Calculations on a (100) slab of tetragonal Sr2GaTaO6 (strontium gallium tantalate) [I4/m] (8.3 Å slab) with HSE03 yield an electron affinity (EA) of 2.41 eV.
With PBE, we obtain for monoclinic BaAu2PbO4(010) [C2/m] (7.6 Å slab) an electron affinity (EA) of 4.61 eV.
With PBEsol, we obtain for monoclinic Ga3AlAs2P2(010) [Cm] (9.8 Å slab) an electron affinity (EA) of 4.46 eV.
With LDA, we obtain for a 2D sheet of hexagonal BN (boron nitride) [P-6m2] (3-layer slab) an electron affinity (EA) of 1.83 eV. In the lab, BN (cubic, F-43m) shows an electron affinity of -0.3 eV.
Calculations on neutral antisite S on the Se sublattice (S_Se) in a sheet of Ga2SeS (48-atom host supercell) with HSE06 yield an electron affinity (EA) of 3.40 eV.
With r²SCAN, we obtain for a (10-11) slab of rhombohedral Rb2O (dirubidium oxide) [R-3m] (18.2 Å slab) an electron affinity (EA) of 1.13 eV.
Calculations on orthorhombic SnGeSi4(010) [Imm2] (8.1 Å film with H-terminated surfaces) with HSE06 yield an electron affinity (EA) of 3.32 eV.
Calculations on rock-salt lead(II) telluride(110) [Fm-3m] (18.6 Å slab) with PBE yield an electron affinity (EA) of 3.97 eV. As measured, PbTe (Fm-3m) has an electron affinity of 4.6 eV (photoemission).